[DFT (PBE)] BaRu2Ge2 [I4/mmm]: cell volume per atom = 21.5 Å³ per atom
[DFT (PBE)] Li2MnSiO4 [Cmc21]: calculated density = 3.08 g/cm3, E_hull (compound itself excluded from the hull) = 16 meV/atom, cohesive energy = 5.26 eV atom⁻¹
[r2SCAN+rVV10] Cs2IrBr6 [Fm-3m]: formation energy = -1.17 eV atom⁻¹
[DFT (r2SCAN)] L12 LuGa3: cell volume per atom = 18.0 Å³ per atom; vs experiment: volume = 18.11 Å³/atom (diffraction)
[DFT (r2SCAN)] CsLaRhH5 [P4/nmm]: calculated density = 4.71 g/cm3, E_hull (compound itself excluded from the hull) = 33 meV/atom, cohesive energy = 3.23 eV atom⁻¹
[DFT (PBE)] Mn6Pd6Ge5 [P-62m]: net magnetic moment μ = 1.28 μB per atom
[DFT (r2SCAN)] Mg4CdZnN4 [P4/mmm]: r2SCAN high-frequency relative permittivity = 4.38
[DFT (PBE)] K2MoO4 (potassium molybdate) [C2/m]: calculated density = 2.95 g/cm3, cohesive energy = 5.08 eV atom⁻¹; vs experiment: density = 3.105 g/cm³ (monoclinic, X-ray powder diffraction)
[r2SCAN+U+rVV10] ScCrF5 [C2/c]: net magnetic moment μ = 0.00 μB per atom
[PBEsol+DMFT at 600 K] MnGe(BO3)2 [R-3], double counting: following, kelvin: 600: percentage of magnetic-ion-derived states at the poorer edge of the DMFT gap Eg, reported as 0 if Eg is zero or set by a wide band = 8 %, mean persistent Mn moment (DMFT) = 4.9 μB
[DFT (r2SCAN)] Y3InB [Pm-3m], (110) slab: E_vac − EF = 2.69 eV
[hybrid DFT (HSE06)] Cs2AuVS4 [Fddd]: calculated smallest direct band-gap energy Eg,dir = 2.39 eV
[the RPA on the volume (on PBE's orbitals)] NaLu2AuO4 [R-3m]: equilibrium volume V0 within the random phase approximation (RPA) = 14.95 Å³ per atom
[DFT (r2SCAN)] LuHfAsSe [R3m]: cell volume per atom = 21.2 Å³ per atom
[DFT (r2SCAN)] SrUO4 [R-3m]: formation energy = -3.45 eV atom⁻¹; vs experiment: formation enthalpy = -1989.6 kJ/mol (α, 298.15 K, solution calorimetry)
[r2SCAN+U fit to orders, Monte Carlo] TlFeCrF6 [I-4m2], transition: Curie: TC (energy-mapping method) = 67 K
[r2SCAN+U] BaWF6 [C2/m] (remark: the magnetic order is undecided): net magnetic moment μ = 0.25 μB per atom
[DFT (r2SCAN)] MnPb8O [P4/nmm]: largest atomic magnetic moment = 3.89 μB, net magnetization = 0.00 T, unsigned degree of spin polarisation at EF = 0.0 %
[hybrid DFT (HSE06)] ZnBe5N4 [P3m1]: calculated electronic band gap = 3.78 eV
[DFT (r2SCAN)] FeBe3 [P4/mmm]: formation energy = -0.12 eV atom⁻¹
[DFT (r2SCAN)] LuRuO4 [P21/c]: formation energy = -2.28 eV atom⁻¹
[r2SCAN+U] Ra2NdFeO5 [P21/c] (remark: 4f moments left out): largest atomic magnetic moment = 3.73 μB, net magnetization = 0.00 T, E(lowest non-FM order) − E(FM) = -3 meV per magnetic atom
[r2SCAN+U] CsNiCl3 (cesium nickel chloride) [P63/mmc]: shear modulus μ = 9.9 GPa, Young's modulus E = 25 GPa
[DFT (r2SCAN)] HfS2 (hafnium disulfide) [P-3m1]: net magnetic moment μ = 0.00 μB per atom